At the DFT-r2SCAN level, AsAu2S4Sb (#1) shows a lowest zone-center optical phonon frequency (negative if imaginary) of 33.04 cm^-1, an average electronic part of the relative permittivity of 8.039 and a n_avg (long-wavelength limit, mean over directions) of 2.835.

According to DFT-PBEsol, Bi4Lu4Pd3Pt (#215) has a speed of sound (longitudinal, polycrystalline) of 3.541 km s⁻¹, a transverse elastic wave velocity in the polycrystal of 1.872 km s⁻¹ and an elastic Debye temperature θD of 217.3 K.

According to PET-OMat-S (machine-learned potential), NbPtTa2 (#123) has an isotropic shear modulus μ (Hill approximation) of 56.17 GPa, a Hill-averaged Young's modulus of 154.4 GPa, an elastic stiffness c11 of 277.2 GPa, an elastic stiffness c12 of 162.4 GPa, an elastic stiffness c13 of 179.9 GPa and an elastic stiffness c33 of 244.5 GPa.

According to DFT-PBEsol, Ba3Cu2O5Sc2Se2 (#139) (same cell size and shape as Ba3Sc2Cu2O5S2) has a lowest zone-center optical phonon frequency (negative if imaginary) of 25.40 cm^-1.

Measurements on unstrained CoMn2Sn (F-43m) find a saturation moment per atom of 0.745 μB (polycrystal, 5 K, SQUID). At the DFT-HSE06 level, CoMn2Sn (#216) (biaxially strained by +1% in the (111) plane) (remark: doubtful: the run may have ended in a false, metastable or unconverged electronic or spin state) shows a magnetic moment of 2.28 μB/atom.

According to DFT-r2SCAN, Cu2NiSnO4 (P2/m) has a largest local spin magnetic moment μ_spin of 1.661 μ_B.

At the ωB97X level, SrHfN2 (P4/nmm) shows a computed min. direct gap of 7.298 eV.

According to DFT (LDA), AsTi (#187) has a DOS within ~0.2 eV of EF of 0.978 states/eV per atom, an average Fermi velocity of 2.331 10⁵ m/s, a spin polarization P close to the Fermi level of -11.35 % and a largest local spin magnetic moment μ_spin of 0.650 μ_B.